Computed values

| Formula | Symmetry | Case | observed | Functional | Computed smallest direct gap [eV] |
|---|---|---|---|---|---|
| PbZnO2 | P4mm | sheet, 2 layers | - | HSE | 3.255 |
| gallium arsenide GaAs | - | (110) surface plane, slab thickness = 22.4 Å | bulk GaAs (zincblende, F-43m): band gap = 1.42 eV (300 K, spectroscopic ellipsometry) | GLLB-SC | 1.075 |
| monoclinic zirconium tin sulfide ZrSnS$_4$ | C2/m, monoclinic | atomically thin sheet, 1 monolayer | - | HSEsol | 1.692 |
| tetragonal β-Bi$_2$O$_3$ | - | - | band gap = 2.58 eV (β, tetragonal) | optB88-vdW | 1.479 |
| beta-HfNI | - | atomically thin sheet, 2 layers thick | - | r²SCAN | 2.521 |
| BaSrO2 | R-3m | (11-20) surface, 5.7 Å film | - | GGA-PBE | 0.923 |
| cubic ZnS (110) | - | slab thickness = 7.6 Å | bulk ZnS (zincblende, F-43m): band gap = 3.54 eV (300 K, direct) | GGA-PBEsol | 2.465 |
| rhombohedral B$_2$NP (11$\bar{2}$0) | R3m, rhombohedral | slab thickness = 5.8 Å | - | GGA-PBEsol | 1.128 |